Simulation summary

NbVN<sub>2</sub> (niobium vanadium nitride) in P-6m2 by PBEsol -> cell parameter a 2.864 Å, c 5.307 Å, D<sub>calc</sub> 7.570 g/cc, average nearest-neighbour interatomic distance 2.097 Å
α2-trititanium aluminide, at p = 1.5 GPa by PBEsol -> cell parameter a 5.658 Å, c 4.588 Å, D<sub>calc</sub> 4.453 g/cc, average nearest-neighbour interatomic distance 2.779 Å, shortest Ti–X distance (X in the first shell) 2.773 Å, maximum first-shell Ti–neighbour separation r<sub>max</sub> 2.885 Å; vs measured: Ti3Al (DO19, P63/mmc) at ambient pressure: a = 5.77, c = 4.62 Å; Ti3Al (P63/mmc) at ambient pressure: density = 4.2 g/cm³
rock-salt TiN in Fm-3m by PBEsol -> cell parameter a 4.204 Å, D<sub>calc</sub> 5.531 g/cc, average nearest-neighbour interatomic distance 2.102 Å, shortest N–X distance (X in the first shell) 2.102 Å, maximum first-shell N–neighbour separation r<sub>max</sub> 2.102 Å; vs measured: a = 4.24 Å (fcc, bulk), density = 5.44 g/cm³ (NaCl type)
NbMoGe<sub>4</sub> (niobium molybdenum germanide) in P4/mmm by PBEsol -> cell parameter a 3.327 Å, c 8.335 Å, D<sub>calc</sub> 8.629 g/cc, average nearest-neighbour interatomic distance 2.705 Å
antifluorite lithium sulphide by PBEsol -> cell parameter a 5.655 Å, D<sub>calc</sub> 1.687 g/cc, average nearest-neighbour interatomic distance 2.449 Å, shortest Li–X distance (X in the first shell) 2.449 Å, maximum first-shell Li–neighbour separation r<sub>max</sub> 2.449 Å; vs measured: a = 5.71 Å (fluorite, X-ray diffraction), density = 1.66 g/cm³ (given as specific gravity)
BaAlGeH in P3m1, -0.8% uniaxial strain along [0001] by PBEsol -> cell parameter a 4.336 Å, c 5.062 Å, D<sub>calc</sub> 4.795 g/cc, average nearest-neighbour interatomic distance 2.148 Å, shortest H–X distance (X in the first shell) 1.740 Å, maximum first-shell H–neighbour separation r<sub>max</sub> 1.740 Å; vs measured: unstrained BaAlGeH (P3m1): a = 4.345, c = 5.216 Å (300 K, diffraction)
β-Li3N in P63/mmc by PBEsol -> cell parameter a 3.524 Å, c 6.268 Å, D<sub>calc</sub> 1.716 g/cc, average nearest-neighbour interatomic distance 2.041 Å, shortest N–X distance (X in the first shell) 2.035 Å, maximum first-shell N–neighbour separation r<sub>max</sub> 2.307 Å; vs measured: a = 3.552, c = 6.311 Å (powder, 293 K); Li3N (phase not stated): density = 1.27 g/cm³ (hexagonal)
hcp ruthenium metal by PBEsol -> cell parameter a 2.689 Å, c 4.250 Å, D<sub>calc</sub> 12.61 g/cc, average nearest-neighbour interatomic distance 2.632 Å, shortest Ru–X distance (X in the first shell) 2.632 Å, maximum first-shell Ru–neighbour separation r<sub>max</sub> 2.689 Å; vs measured: a = 2.71 Å (surface lattice constant of (0001)), density = 12.41 g/cm³ (hcp, 298 K, uncertain)
NbRuAl<sub>2</sub> intermetallic in I-4m2 by PBEsol -> cell parameter a 3.947 Å, c 7.684 Å, D<sub>calc</sub> 6.879 g/cc, average nearest-neighbour interatomic distance 2.754 Å
AuIn2 in Fm-3m by PBEsol -> cell parameter a 6.534 Å, D<sub>calc</sub> 10.16 g/cc, average nearest-neighbour interatomic distance 2.829 Å, shortest In–X distance (X in the first shell) 2.829 Å, maximum first-shell In–neighbour separation r<sub>max</sub> 2.829 Å; vs measured: a = 6.515 Å (fluorite type), density = 10.3 g/cm³
ordered Sc<sub>0.5</sub>Ga<sub>0.5</sub>N in R-3m, under biaxial strain of -1% in the (0001) plane by PBEsol -> cell parameter a 3.074 Å, c 14.82 Å, D<sub>calc</sub> 5.859 g/cc, average nearest-neighbour interatomic distance 2.149 Å, shortest Sc–X distance (X in the first shell) 2.189 Å, maximum first-shell Sc–neighbour separation r<sub>max</sub> 2.189 Å
antifluorite Li2Te in Fm-3m, at 3 GPa by PBEsol -> cell parameter a 6.259 Å, D<sub>calc</sub> 3.833 g/cc, average nearest-neighbour interatomic distance 2.710 Å, shortest Te–X distance (X in the first shell) 2.710 Å, maximum first-shell Te–neighbour separation r<sub>max</sub> 2.710 Å, ΔV/V -8.778 %; vs measured: Li2Te (Fm-3m) at ambient pressure: a = 6.517 Å; Li2Te (fluorite, Fm-3m) at ambient pressure: density = 3.39 g/cm³ (X-ray)